DFT results

Q: What does G0W0@r2SCAN give for BaHgO2 [R-3m, #166] (start: r²SCAN)?
A: The min. Eg^dir (G0W0, r2SCAN start) is 4.64 eV and the lowest direct bandgap relative to the fundamental bandgap (one-shot GW from r2SCAN) is 0.02 eV.

Q: What does r2SCAN+D4 give for PNH5Cl [Pmn21]?
A: The atomic volume is 12 A^3/atom.

Q: What does DFT (PBE) give for KMoF4 [P4/mbm, #127]?
A: The E_f is -2.4 eV per atom.

Q: What does r2SCAN+rVV10 give for NaNb3Se6 [P-62m, #189]?
A: The net magnetic moment μ is 0.0 μ_B/atom.

Task: estimate the r2SCAN+U result for Na3Mn4Pd8O24 [C2/m, #12] (remark: the magnetic order is undecided).
Answer: net magnetic moment μ 0.4 μ_B/atom

Q: What does r2SCAN+rVV10 give for NH4SiBr3 [R3c, #161]?
A: The net magnetic moment μ is 0.0 μ_B/atom.

Task: estimate the r2SCAN meta-GGA result for TaBe2 [P63/mmc].
Answer: bulk modulus B0 171 GPa

In the lab, GeO2 (P42/mnm) shows a band gap of 4.6 eV (rutile) and a density of 6.239 g/cm³ (α, tetragonal, 293 K).
Q: What does HSE06 hybrid DFT give for rutile germanium(IV) oxide?
A: The computed smallest direct gap is 3.82 eV and the ρ is 6.25 g/cm^3.

Task: estimate the HSE06 hybrid DFT result for LiScHfS3 [P3m1].
Answer: computed band-gap energy 0.0 eV

Measurements on MnO (manganosite, Fm-3m) find a density of 5.44 g/cm³.
Task: estimate the r2SCANh result for manganous oxide (MnO) [I-4m2, #119].
Answer: computed smallest direct gap 1.59 eV and ρ 4.57 g/cm^3

Q: What does HSE06 hybrid DFT give for BaPtO3 [Pm-3m]?
A: The computed band-gap energy is 0.0 eV.

Q: What does r2SCAN meta-GGA give for RbPdAuCl4 [P21/c, #14]?
A: The E_f is -1.0 eV per atom.

In the lab, RbNa7Co2O6 (C2/m) shows a volume of 15.90 Å³/atom (diffraction).
Q: What does r2SCAN meta-GGA give for RbNa7Co2O6 [C2/m, #12]?
A: The atomic volume is 15 A^3/atom.

Q: What does r2SCAN meta-GGA give for RbLiBe2As2 [P-3m1, #164]?
A: The ρ is 3.66 g/cm^3, the E_compound − E_competing phases is 50 meV/atom and the cohesive energy (E_coh) is 3.13 eV per atom.

Q: What does r2SCAN+rVV10 give for CaNi2Ga [P63/mmc, #194]?
A: The E_f is -0.4 eV per atom.

Task: estimate the DFT (PBE) result for YPt2Si2 [P4/nmm, #129] (compare: elements).
Answer: PBE-optimized volume 17.43 A^3/atom and ΔEf (PBE) -1.094 eV per atom

Experimentally, Sr2CrOsO6 (R-3) has a saturation moment per atom of 0.022 μB (polycrystal, 4.5 K, vibrating-sample magnetometry up to 35 T).
Q: What does HSE06 hybrid DFT give for rhombohedral double perovskite Sr2CrOsO6?
A: The net magnetic moment μ is 0.0 μ_B/atom.

As measured, AlPO4 (C2221) has a density of 2.28 g/cm³ (orthorhombic (pseudotetragonal), calculated from X-ray cell).
Task: estimate the r2SCAN0 result for low-cristobalite aluminium orthophosphate.
Answer: computed smallest direct gap 8.61 eV, ρ 2.27 g/cm^3 and E_compound − E_competing phases 5 meV/atom

Q: What does r2SCAN meta-GGA give for Ba2CoTaO6 [I4/mmm, #139]?
A: The net magnetic moment μ is 0.0 μ_B/atom.

Experimentally, FeO (wüstite, Fm-3m) has a density of 5.9 g/cm³.
Task: estimate the r2SCAN+U result for iron monoxide (FeO) [P42/mmc, #131].
Answer: ρ 4.90 g/cm^3 and E_compound − E_competing phases 65 meV/atom

Q: What does r2SCAN+U give for Mn3Fe2SiO8 [Imm2, #44]?
A: The computed smallest direct gap is 0.69 eV.

Q: What does DFT (PBE) give for Zr5Pd2Au8Zn5 [I4/mmm, #139]?
A: The net magnetic moment μ is 0.0 μ_B/atom.

Q: What does r2SCAN+D4 give for MoSeI [F-43m]?
A: The atomic volume is 24 A^3/atom.

Experiment gives Na2MoO4 (cubic, H1_1 type, Fd-3m) a density of 3.6 g/cm³.
Q: What does r2SCAN meta-GGA give for disodium molybdate (Na2MoO4) [Fddd, #70]?
A: The ρ is 3.27 g/cm^3, the E_compound − E_competing phases is 37 meV/atom and the cohesive energy (E_coh) is 4.94 eV per atom.

Task: estimate the HSEsol result for NaAgCl3 [Cc, #9].
Answer: site magnetic moment (max.) 0.32 μ_B and spontaneous magnetization 0.00 T

Q: What does r2SCAN+U give for CsFeO2 [I-42d, #122] (gap: own, wavelength: 589, thickness: 500)?
A: The computed optical absorption edge minus bandgap is 0.04 eV, the variation of the optical absorption onset with polarisation is 0.03 eV, the linear absorption coefficient at a wavelength of 589 nm is 0.00 per μm, the maximum theoretical power conversion efficiency (PCE) of a solar absorber layer 500 nm thick is 0.5 %, the refractive index at 589 nm is 2.09 and the refractive-index anisotropy at 589 nm is 0.040.

Q: What does DFT (PBE) give for Ho3Ru7B2 [R-3m, #166]?
A: The atomic volume is 16 A^3/atom.

Task: estimate the r2SCAN meta-GGA result for KZn4P3 [P4/mmm, #123].
Answer: ρ 4.08 g/cm^3, E_compound − E_competing phases 11 meV/atom and cohesive energy (E_coh) 2.51 eV per atom

Task: estimate the r2SCAN+rVV10 result for sodium azide (NaN3) [I4/mcm, #140].
Answer: shear modulus G 23 GPa and Young's modulus of elasticity 57 GPa

Task: estimate the DFT (PBE) result for LaPtCuGe2 [P4/nmm, #129].
Answer: bulk modulus B0 107 GPa

Q: What does DFT (PBE) give for TmPt2 [Fd-3m]?
A: The shear modulus G is 75 GPa and the Young's modulus of elasticity is 196 GPa.

Q: What does r2SCAN+U give for Li5Mn4O10 [P1, #1]?
A: The atomic volume is 9 A^3/atom.